Calculated properties

With GGA-PBEsol, we obtain for AgGaS2 (silver gallium sulfide) (R-3m) a volume of 20.0 Å³ per atom. When AgGaS2 (I-42d) is measured, the volume is 21.30 Å³/atom (diffraction).
With rVV10, we obtain for Ni2Fe7 (P-3m1) a volume of 11.8 Å³ per atom.
With GGA-PBEsol, we obtain for Cu5NiPt4 (C2/m) a volume of 12.8 Å³ per atom.
With vdW-DF2, we obtain for Ag2SrGeSi (I4mm) a volume of 23.8 Å³ per atom.
Calculations on MoW2ZrSe3S5 (Pm) (+1% uniaxial deformation along [100]) with r²SCAN+D3(BJ) yield a volume of 20.0 Å³ per atom.
With r2SCAN meta-GGA, we obtain for antifluorite magnesium silicide a volume of 21.1 Å³ per atom. Measurements on it find a volume of 21.22 Å³/atom (diffraction).
Calculations on AlAgU (P6_3/mmc) with r2SCAN meta-GGA yield a volume of 20.0 Å³ per atom.
Calculations on WV2N3 (P3) ((0001) in-plane biaxial strain of +2%) with CHGNet 0.3.0 (machine-learned potential) yield a volume of 10.1 Å³ per atom.
With HSE06+D3, we obtain for C6H6Cl2N2O (P-1) a volume of 11.5 Å³ per atom.
With r2SCAN meta-GGA, we obtain for VPd7 (I4/mmm) (+3% biaxial strain in the (110) plane) a volume of 15.2 Å³ per atom.
With rVV10, we obtain for XeC2O4F2 (C2/m) ((100) in-plane biaxial strain of -1.5%) a volume of 16.6 Å³ per atom.
Calculations on Al4Co8Nb3Hf (Pm-3m) with r2SCAN meta-GGA yield a volume of 13.2 Å³ per atom.
Calculations on Pd4MoW (P4/mmm) with PET-OMat-S (machine-learned potential) yield a volume of 15.3 Å³ per atom.
Calculations on C14H8N2 (P2_1) (3 GPa) with HSE06+D3(BJ) (remark: doubtful: the cell isn't fully relaxed) yield a volume of 8.8 Å³ per atom. In experiments on C14H8N2 (P21) at ambient pressure, the volume is 10.79 Å³/atom (173 K, diffraction).
With LDA+SOC, we obtain for CuPtNiTi (Pmmm) (6 GPa) a volume of 12.2 Å³ per atom.
With r2SCAN meta-GGA, we obtain for ZnN6 (C2) a volume of 13.9 Å³ per atom.
Calculations on Ru6Nb2Ta3Hf (P4mm) with r2SCAN meta-GGA yield a volume of 16.0 Å³ per atom.
With PET-OMat-S (machine-learned potential), we obtain for ZnCd3Mg2S6 (P2/m) (-2% uniaxial deformation along [001]) a volume of 19.7 Å³ per atom.
With SevenNet-l3i5 (machine-learned potential), we obtain for UAg2O4 (Cmmm) a volume of 17.6 Å³ per atom.
With GGA-PBEsol, we obtain for Sn3In3Ni4Sb2 (R3m) a volume of 19.7 Å³ per atom.
Calculations on Sn4Ta4TeSe3 (I4mm) (-1% biaxial strain in the (001) plane) with rVV10 yield a volume of 24.0 Å³ per atom.
Calculations on BiSc4Se3 (Pmmm) with r2SCAN meta-GGA yield a volume of 22.1 Å³ per atom.
Calculations on GeIrF6 (R-3) with GGA-PBEsol (remark: doubtful: this method may have relaxed the cell to another structure than the given one) yield a volume of 13.4 Å³ per atom.
With GGA-PBEsol, we obtain for Ga4Pd2Sc3 (P-6) a volume of 16.9 Å³ per atom.
With GGA-PBEsol, we obtain for CoNi (Pmma) (at 20 GPa) a volume of 9.7 Å³ per atom.
With GGA-PBEsol, we obtain for Ni2TiSi6 (Immm) ((010) in-plane biaxial strain of +2%) a volume of 14.2 Å³ per atom.
Calculations on Ni5Ir (P-62m) (4 GPa) with SevenNet-l3i5 (machine-learned potential) yield a volume of 11.3 Å³ per atom.
Calculations on CuNb3 (Pm-3n) with r2SCAN meta-GGA yield a volume of 16.6 Å³ per atom.
Calculations on ZrCrSb (Pnma) with GGA-PBEsol yield a volume of 18.7 Å³ per atom.
With HSE06+D3, we obtain for Sc6SnTe10 (R-3m) a volume of 30.5 Å³ per atom.
Calculations on Ni2WMoTi4 (P4/mmm) with GGA-PBEsol yield a volume of 14.3 Å³ per atom.
Calculations on Sc8AsP3Te4 (R-3m) with r2SCAN meta-GGA yield a volume of 22.2 Å³ per atom.